r²SCAN+rVV10 predicts that triclinic AlGa3In2As6 (space group P1, triclinic) has a calculated electronic band gap of 0.88 eV. r²SCANh predicts that orthorhombic Zn2O2H2 (space group Pmn21, orthorhombic) has a calculated electronic band gap of 3.49 eV. hybrid DFT (HSE06) predicts that monoclinic Ni12Zn6GdNaO32 (space group Cm, monoclinic) has a calculated electronic band gap of 2.29 eV. DFT (r2SCAN) predicts that hexagonal NiCaO3 (space group P6322, hexagonal) has a calculated electronic band gap of 1.89 eV. r²SCAN+U predicts that monoclinic MoK3O5 (space group P21/c, monoclinic) has a calculated electronic band gap of 1.64 eV. DFT (r2SCAN) predicts that BiRh3O6 (space group C2/m) has a calculated electronic band gap of 1.06 eV. hybrid DFT (HSE06) predicts that hexagonal MoW3Ta3LaS14 (space group P63/m, hexagonal) has a calculated electronic band gap of 1.53 eV. hybrid DFT (HSE06) predicts that tetragonal AlGaN2 (space group P-4m2, tetragonal) has a calculated electronic band gap of 3.35 eV. hybrid DFT (HSE06) predicts that monoclinic Se2S (space group C2, monoclinic) has a calculated electronic band gap of 2.05 eV. DFT (r2SCAN) gives monoclinic ZrSc4N4 (space group C2/m, monoclinic) a calculated electronic band gap of 0.00 eV. hybrid DFT (HSE06) predicts that Ni8PtGa18S36 (space group C2/m) has a calculated electronic band gap of 0.84 eV. DFT (r2SCAN) gives hexagonal lithium cadmium borate a calculated electronic band gap of 2.72 eV. When BP (zinc blende, F-43m) is measured, the band gap is 2.0 eV. hybrid DFT (HSE06) predicts that BP (space group P63mc) has a calculated electronic band gap of 2.06 eV. hybrid DFT (HSE06) gives orthorhombic In4MgON4 (space group Imm2, orthorhombic) a calculated electronic band gap of 0.75 eV. QSGW gives monoclinic Zn2NH2F3 (space group P21/m, monoclinic) a calculated electronic band gap of 8.07 eV. hybrid DFT (HSE06) gives monoclinic WTi2O7 (space group P21/m, monoclinic) a calculated electronic band gap of 0.00 eV. hybrid DFT (HSE06) predicts that tetragonal BeCd2CaTe4 (space group I-4, tetragonal) has a calculated electronic band gap of 2.37 eV. hybrid DFT (HSE06) gives Ba2ZrNbO6 (space group R-3m) a calculated electronic band gap of 0.51 eV. hybrid DFT (HSE06) predicts that RbKHfO2(O2) (space group Pca21) has a calculated electronic band gap of 5.59 eV. DD-RSH-CAM with spin-orbit coupling gives SrSnF6 (space group R-3) a calculated electronic band gap of 11.25 eV. hybrid DFT (HSE06) predicts that tetragonal TaMgBiO6 (space group P42nm, tetragonal) has a calculated electronic band gap of 2.68 eV. Experiment gives Al3GaO6 (alloy, R-3c) a band gap of 7.88 eV (film, XPS energy-loss onset). r²SCANh predicts that cubic Al3GaO6 (space group Ia-3, cubic) has a calculated electronic band gap of 6.13 eV. hybrid DFT (HSE06) gives rhombohedral Al2MgTe2S2 (space group R-3m, rhombohedral) a calculated electronic band gap of 3.06 eV. hybrid DFT (HSE06) gives orthorhombic AlLiTeSe (space group Pna21, orthorhombic) a calculated electronic band gap of 3.65 eV. hybrid DFT (HSE06) predicts that triclinic TiCa4N4 (space group P-1, triclinic) has a calculated electronic band gap of 2.48 eV. hybrid DFT (HSE06) predicts that rhombohedral TcZr7Pb7BaO24 (space group R3, rhombohedral) has a calculated electronic band gap of 3.19 eV. r²SCAN+rVV10 gives hexagonal YSi3 (space group P-6m2, hexagonal) a calculated electronic band gap of 0.00 eV. In the lab, GaTaO4 (P2/c) shows a band gap of 4.61 eV (powder, diffuse reflectance). DFT (r2SCAN) gives tetragonal gallium tantalate (space group I41md, tetragonal) a calculated electronic band gap of 2.94 eV. GW (G₀W₀@r²SCAN) predicts that monoclinic MoHoO4Cl (space group C2/m, monoclinic) (remark: 4f levels left out) has a calculated electronic band gap of 5.42 eV. hybrid DFT (HSE06) gives rhombohedral Sn2Cs2O3 (space group R-3m, rhombohedral) a calculated electronic band gap of 1.69 eV. hybrid DFT (HSE06) gives orthorhombic lutetium arsenate (space group Cmcm, orthorhombic) a calculated electronic band gap of 5.63 eV. hybrid DFT (HSE06) predicts that KPb12MoS14 (space group P1) has a calculated electronic band gap of 1.03 eV.